Simulation summary

BaMgAsBr (P4/nmm), +2% equibiaxial strain in (110), other strain components zero
functional: HSE
computed band gap: 1.82 eV

ordered Sn0.25Ge1.75C (P3m1)
functional: PBEsol+SOC
computed band gap: 0.00 eV

ordered In0.75Al0.25P0.5Sb0.5 (Cmm2)
functional: HSE
computed band gap: 0.70 eV

Cs2KCl3 (P-3m1)
functional: evGW@r2SCAN
computed band gap: 8.56 eV

wurtzite cadmium selenide (P63mc), at 8 GPa
functional: HSE06@PBE
computed band gap: 1.69 eV
measured: CdSe (P63mc) at ambient pressure: band gap = 1.7 eV (bulk)

Hf2Ta2C3N (Pmmm)
functional: HSE
computed band gap: 0.00 eV

TaGe2 (tantalum digermanide) (I4/mcm)
functional: HSE
computed band gap: 0.00 eV
measured: TaGe2 (phase not stated): band gap = 0 eV (metallic, no gap)

NaLuO2 (P63/mmc)
functional: HSE
computed band gap: 5.17 eV

AlP (aluminium phosphide) (P42/mnm), +3% equibiaxial strain in (100), other strain components zero
functional: RS-DDH
computed band gap: 2.46 eV
measured: unstrained AlP (cubic, F-43m): band gap = 2.42 eV

ordered Mg0.2Zn0.8Se (R3m)
functional: HSE
computed band gap: 2.53 eV

Cu2CdSiS4 (I-42m)
functional: GGA-PBEsol
computed band gap: 1.04 eV
measured: Cu2CdSiS4 (wurtz-stannite, Pmn21): band gap = 2.45 eV (300 K, indirect)

CsLiS (P63/mmc)
functional: DSH
computed band gap: 4.37 eV

MgLuPt2Al2 (P-3m1), on the lattice of MgLaPt2Al2
functional: r²SCAN
computed band gap: 0.00 eV

zinc-blende Si0.5Ge0.5, at 4.5 GPa
functional: HSE
computed band gap: 1.06 eV
measured: Si0.5Ge0.5 (alloy, amorphous): optical gap = 1.45 eV (film, hydrogenated a-Si,Ge:H, about 50 at.% Ge, glow discharge, Tauc plot)

ZrHfGe2Sb2 (P4mm), on the lattice of ZrNbGe2Sb2
functional: GGA-PBEsol
computed band gap: 0.00 eV

AgLiIn2Se4 (I-4), using the NaLiIn2Se4 cell parameters
functional: HSE
computed band gap: 1.65 eV

ordered Cs0.5Rb0.5H2N (Pm), +3% equibiaxial strain in (001), other strain components zero
functional: DD-r2SCANH
computed band gap: 5.19 eV

Au2ZnCl4 (I-4)
functional: HISS
computed band gap: 2.76 eV

rhombohedral Al4C3 (R-3m), +2% biaxial strain in the (10-10) plane, other dimensions held
functional: HSE
computed band gap: 2.01 eV
measured: unstrained Al4C3 (R-3m): band gap = 2.3 eV (single crystal, optical absorption)

Ge3Se2Te (C2/c)
functional: HSE
computed band gap: 0.45 eV

KNa2Au3P2 (R-3m), +3% shear strain between [1-100] and [0001]
functional: AM05
computed band gap: 0.43 eV

CaLaPt4 (C2/m)
functional: GGA-PBEsol
computed band gap: 0.00 eV

BaAl2O4 (barium monoaluminate) (C2)
functional: HSE
computed band gap: 5.62 eV
measured: BaAl2O4 (P63): band gap = 5.8 eV (approximate)

TaPdRhAl (I4/mmm)
functional: HSE
computed band gap: 0.00 eV